Calculations on Li6AsP in #164 (m/n superlattice, m = 2, n = 2) with PBEsol yield a static permittivity of 11.8.
Calculations on ZnCd3Te4 in #38 (+1.5% uniaxial deformation along [100]) with r2SCAN+rVV10+SOC yield an energy relative to the unstrained cell of 0.962 meV/atom and a uniaxial stress, positive in tension of 0.623 GPa.
With r2SCAN, we obtain for CuBaAs in #187 a calculated band gap of 0.20 eV.
With PET-MAD-S 1.6 (machine-learned potential), we obtain for Al3GaIn2Sb6 in #21 a volume of 31.1 Å³/atom.
Calculations on Ge2PtSe3S3 in #8 with rVV10 (remark: doubtful: the gap is so narrow that the bands may be inverted) yield a mean electron mass of 0.40 m_e.
Calculations on HgLaMg2P3 in #194 with PBEsol yield a bulk modulus of 64 GPa.
With OFR2, we obtain for B3AsPSb in #8 a calculated band gap of 0.70 eV.
Calculations on Ag2La2O5 in #12 with PBEsol yield a bulk modulus of 111 GPa.
With rev-vdW-DF2, we obtain for Cs3Bi2Br9 (cesium bismuth bromide) in #164 ((0001) plane strained biaxially by +3%) an energy relative to the unstrained cell of 4.841 meV/atom and a mean in-plane stress, positive in tension of 0.604 GPa.
Calculations on HgMn2Mg3Te6 in #156 with mTASK (remark: not the ground state) yield a largest spin moment on one atom of 4.635 μB.
With TM, we obtain for W3Ge4 in I4/mmm a calculated band gap of 0.00 eV.
With HSE06, we obtain for MoGe in #221 a calculated band gap of 0.00 eV.
Calculations on Mo2Ta2CN in #6 with HSE06 yield a density of states within about 0.2 eV of the Fermi level of 0.337 states/eV per atom.
With r2SCAN, we obtain for KHg2InSe4 in I222 (+1.5% shear strain between [100] and [010]) a static permittivity of 9.3.
With r2SCAN, we obtain for Pb5SSe2Te2 in #160 a density of 7.954 g/cm³, a mean distance to the nearest neighbour of 3.111 Å, a lattice constant a of 4.440 Å, a lattice constant c of 54.34 Å and a mean distance from the Pb site to its first shell of neighbours of 3.144 Å.
Calculations on CrK2OCl5 in #8 with rev-vdW-DF2+U yield a net moment of 0.11 μB/atom.
Calculations on CuNiH3 in Pm-3m with PET-OMat-S (machine-learned potential) yield a longitudinal speed of sound in a polycrystal of 5.579 km/s, a transverse speed of sound in a polycrystal of 2.663 km/s and an elastic Debye temperature of 475.2 K.
With HSE06, we obtain for ScZrMo4 in F-43m (remark: without LO-TO splitting) a top optical phonon of 313 cm-1.
Calculations on RhIr7 in #225 with PBEsol+DMFT yield a largest lasting moment of a d shell in the paramagnet of 0.070 μB, a largest instantaneous moment of a d shell of 1.278 μB and a mass enhancement of the quasiparticles of 1.020.
Calculations on La3KCs2Te6 in #12 with PBEsol yield a lowest optical phonon at the zone centre (negative if imaginary) of 46.42 cm⁻¹, a mean electronic relative permittivity of 6.353 and a long-wavelength refractive index (mean over directions) of 2.521.
Calculations on Pd5Mn in #189 ([1-100]–[11-20] shear strain: +6.75%) with vdW-DF2 (remark: not the ground state) yield a net moment of 0.82 μB/atom.
With SG4, we obtain for Ca2SrBa3F6 in #12 a shear modulus (Hill average) of 17.09 GPa, a Young's modulus (Hill average) of 44.65 GPa, a highest zone-centre vibration of the computed cell of 296.0 cm⁻¹, a Poisson's ratio (Hill average) of 0.306, a longitudinal speed of sound in a polycrystal of 4.104 km/s and a transverse speed of sound in a polycrystal of 2.169 km/s.
In the lab, unstrained AlP (F-43m) shows a smallest direct gap of 3.62 eV (experimental value from Madelung's handbook). With r2SCANh, we obtain for zinc-blende AlP in F-43m (+0.5% biaxial strain in the (110) plane) a calculated smallest direct gap of 4.393 eV, an energy relative to the unstrained cell of 0.562 meV/atom and a mean in-plane stress, positive in tension of 0.962 GPa.
With r2SCAN, we obtain for SiC (silicon carbide) in #44 a longest distance from Si to its first shell of neighbours of 1.954 Å.
Calculations on CsCl2 in #12 (lattice fixed to that of CsBr2) with PBEsol yield a lowest optical phonon at the zone centre (negative if imaginary) of 21.80 cm⁻¹, a mean electronic relative permittivity of 2.791 and a long-wavelength refractive index (mean over directions) of 1.671.
With PBEsol, we obtain for GaAlInBP4 in Pm a highest zone-centre vibration of the computed cell of 670.6 cm⁻¹ and an energy of mixing from GaAl2BP4 and GaIn2BP4 in the Pm structure of -7.885 meV/atom.
Calculations on Zn2Cu2MgSr in #164 with HSE12s yield a density of states within about 0.2 eV of the Fermi level of 0.384 states/eV per atom.
In experiments on Ga2O3 (α, R-3c), the density is 6480 kg/m³. Calculations on Ga2O3 in Pnma with r2SCAN yield a density of 5.374 g/cm³, a mean distance to the nearest neighbour of 1.865 Å, a lattice constant a of 5.555 Å, a lattice constant b of 2.914 Å, a lattice constant c of 14.31 Å and a mean distance from the Ga site to its first shell of neighbours of 2.323 Å.
Calculations on Cd6S2Se3Te in #156 with r2SCAN (remark: without LO-TO splitting) yield a top optical phonon of 285 cm-1.
With HSE12s, we obtain for Cu2SrSi2 in #139 a density of states within about 0.2 eV of the Fermi level of 0.271 states/eV per atom.
In experiments on ZnCN2 (I-42d), a = 8.805, c = 5.433 Å (single crystal, 293 K, single-crystal X-ray diffraction). Calculations on ZnCN2 (zinc cyanamide) in #122 with r2SCAN yield a lattice constant a of 8.786 Å, a lattice constant c of 5.411 Å, a density of 3.352 g/cm³ and a mean distance to the nearest neighbour of 1.412 Å.
With PBEsol, we obtain for KCdSbCl6 in P312 an energy of formation of -1.25 eV/atom.